DFT results

With GGA-PBE, we obtain for Ba2ZrSnO6 (Fm-3m) a theoretical band gap E$_g$ of 3.67 eV. Experiment gives BaZr0.5Sn0.5O3 (alloy, Pm-3m) a band gap of 4.2 eV (UV-vis diffuse reflectance at room temperature). With GGA-PBEsol, we obtain for AgCu$_5$Sn$_2$ (Pm, no. 6) (+2% biaxial strain in the (100) plane) a volume per atom of 14.9 Å^3/atom. With r²SCAN, we obtain for Ta$_3$Mo$_3$N$_4$ (P4mm, no. 99) (+0.5% uniaxial strain along [110]) a D(E) averaged from about 0.2 eV below to about 0.2 eV above E$_F$ of 0.309 states/eV per atom, an E(ε) − E(0) of 0.559 meV per atom and a uniaxial tensile stress (negative in compression) of 3.055 GPa. Calculations on bixbyite In2O3 (Ia-3) with GGA-PBE (remark: doubtful) yield a m$_h$* (harmonic average over directions) of 8.548 m_0.